Simulation summary

When orthorhombic Ag2 O4 W1 [Pnn2] is calculated with r²SCAN0, the NAC-corrected ω<sub>max</sub> at Γ is 934 cm⁻¹. We ran revPBE on NaBrO3 [P213] and found that its K<sub>0</sub> is 17 GPa. As measured, it has a bulk modulus of 29.96 GPa (cubic, single crystal, 298 K, Hill average of single-crystal constants, adiabatic, ultrasonic pulse). When C40 NbSi2 [P6222] is calculated with r²SCAN+D3, the unit cell dimension a is 4.766 angstrom and the length of lattice vector c is 6.551 angstrom. Experiment gives it a = 4.79, c = 6.59 Å. When Heusler Ru2MnGa [Fm-3m] is calculated with BEEF-vdW, with its ensemble's spread, the formation energy from the elements is -0.27 eV per atom. When Mn5Si3O12 [Ia-3d] is calculated with r²SCAN+U, Reuss's bound at 300 K, the K<sub>0</sub> is 147 GPa. Measurements on it find a bulk modulus of 151.6 GPa (garnet (blythite), isothermal, high-pressure X-ray diffraction). We ran BEEF-vdW on monoclinic Cl4 W1 [C2/m] and found that its spin moment per W atom is 0.00 μ_B. When rock-salt KCl [Fm-3m] is calculated with r²SCAN0, the Debye temperature is 242 K. In the lab, KCl (Fm-3m) shows a Debye temperature of 230 K (approximate). When chalcopyrite AgGaS<sub>2</sub> is calculated with PBE, the calculated smallest direct gap is 0.91 eV. Experiment gives it a band gap of 2.7 eV (chalcopyrite, 298 K). When skutterudite CoAs<sub>3</sub> is calculated with HSEsol, the shear modulus of a randomly oriented polycrystal is 107 GPa, the tensile modulus (isotropic) is 255 GPa, the Poisson coefficient ν in the isotropic approximation is 0.191, the C11 is 301 GPa, the C12 is 55.9 GPa and the C13 is 55.9 GPa. We ran HSE06+D3 on hexagonal B2 Ce1 Co3 [P6/mmm] and found that its Debye temperature is 580 K. In the lab, it shows a Debye temperature of 278 K (calorimetric, specific heat). We ran PBEsol on orthorhombic Cd1 Cs2 Ge3 S8 [P2<sub>1</sub>2<sub>1</sub>2<sub>1</sub>] and found that its calculated smallest direct gap is 2.30 eV. When it is measured, the band gap is 3.38 eV (orthorhombic). We ran PBE+D3 on delta-MoN [P6<sub>3</sub>mc] and found that its shear modulus of a randomly oriented polycrystal is 227 GPa, its tensile modulus (isotropic) is 560 GPa, its Poisson coefficient ν in the isotropic approximation is 0.237, its C11 is 566 GPa, its C12 is 201 GPa and its C13 is 232 GPa. When it is measured, the shear modulus is 190 GPa (ultrasonic sound velocities). We ran r²SCAN0 on gray As (remark: it relaxed far from the starting structure) and found that its calculated E<sub>g</sub> is 1.89 eV. Experimentally, As (amorphous) has a band gap of 1.18 eV (300 K). We ran r²SCAN+D3 on chloropyromorphite (Pb<sub>5</sub>(PO<sub>4</sub>)<sub>3</sub>Cl) (remark: of the electrons alone, at long wavelengths) and found that its RI is 2.03 and its linear birefringence is 0.00154. Experiment gives it a refractive index of 2.058 (pyromorphite, at 589 nm) and a size of the birefringence of 0.01 (pyromorphite, at 589 nm, uniaxial negative). When orthorhombic Na1 O6 Sc1 Se2 [Pnma] (based on the r2SCAN crystal structure) is calculated with HSE06 with spin-orbit coupling, the calculated smallest direct gap is 5.43 eV. When it is measured, the optical gap is 5.5 eV (298 K, UV-vis diffuse reflectance). When alpha-TeO<sub>2</sub> is calculated with HSEsol, the ε(0) is 20.3. Measurements on it find a static permittivity of 23.4 (single crystal, 298 K).